Computed values

compound  symmetry  system  theory  remark  mean atomic volume [A^3/atom]  observed
Cs3Pd2RbSeTe3  P1  -  DFT (r2SCAN)  -  36.7  -
cubic antiperovskite Mg3NSb  -  -  PET-MAD-S 1.6 (machine-learned potential)  -  16.3  -
Br6Cs2HgSn  R-3  -  DFT (PBEsol)  -  35.7  -
Ge2LaPtSi  I4mm  -  rev-vdW-DF2  -  20.2  -
O4SiZr  I41/amd  +1.5% (110) biaxial strain  SevenNet-l3i5 (machine-learned potential)  -  11.5  unstrained O4SiZr (I41/amd): volume = 10.91 Å³/atom (diffraction)
MoO8V2  Cmm2  +1% (001) biaxial strain  DFT-LDA  -  12.4  unstrained MoO8V2 (Cmm2): volume = 13.18 Å³/atom (diffraction)
AsMo  P-6m2  -  DFT (PBEsol)  -  15.8  -
AgGaY2  Fm-3m  -  optPBE-vdW  -  23.8  -
Ge2ScY  Pm  -  r2SCAN+SOC  -  21.0  -
S12Sc6Te  R-3  -  DFT (PBEsol)  -  20.2  -
AlNi2Ta  P4/mmm  -  DFT (r2SCAN)  -  12.8  -
FeB  Cmcm  -1.2% biaxial strain in the (001) plane  hybrid DFT (HSE06)  doubtful  8.4  unstrained FeB (Pnma): volume = 8.23 Å³/atom (300 K, diffraction)
Cd3Hg3S4Te2  P3m1  -  DFT (r2SCAN)  -  28.7  -
As2CsPb2Rb  C2/m  -  hybrid DFT (HSE06)  -  36.6  -
AgCuPt  P4/nmm  -  hybrid DFT (HSE06)  -  14.8  -
Al2PAs  P-4m2  -2% biaxial strain in the (110) plane  PBEsol+D3  -  21.0  -
MgO2Zn  C2/m  -  rigid-ion Morse (force field)  -  9.3  -
CSiZr2  P63/mmc  -  HSE12  -  16.0  -
LaMg4Zn3  P4/mmm  -  hybrid DFT (HSE06)  -  23.0  -
AgPd  P-6m2  -  DFT-LDA  -  15.0  -
MgO3Si  R32  -  rigid-ion Morse (force field)  -  9.1  MgO3Si (Pbca): volume = 10.41 Å³/atom (diffraction)
TaNb2Cr2Mo  Cmmm  -1.2% biaxial strain in the (010) plane  TM  -  15.1  -
Li2O4SrTi  I-42m  -  MACE-MPA-0 (machine-learned potential)  -  12.5  -
In2Bi2Se5  P-3m1  -3% biaxial strain in the (0001) plane  rVV10  -  27.7  -
Ga4Mn  Im-3m  under 2 GPa pressure  DFT (r2SCAN)  -  16.9  -
AsCa2F  Pmmn  -  DFT (r2SCAN)  -  22.3  -
In4Al3Sb7  R3m  -  DFT (r2SCAN)  -  32.7  -
AlAs4In3  Pmm2  -  DFT (r2SCAN)  -  26.9  -
Ag2Se4Zn  I41/a  -  DFT (PBEsol)  -  20.9  -
Ag2PdPt5  Immm  +0.8% axial strain in the [001] direction  rMS-RPBEl  -  15.4  -
Lu3O8Y  Cm  -  DFT (PBEsol)  -  12.1  -
AuNb  P21/m  -  hybrid DFT (HSE06)  -  17.6  -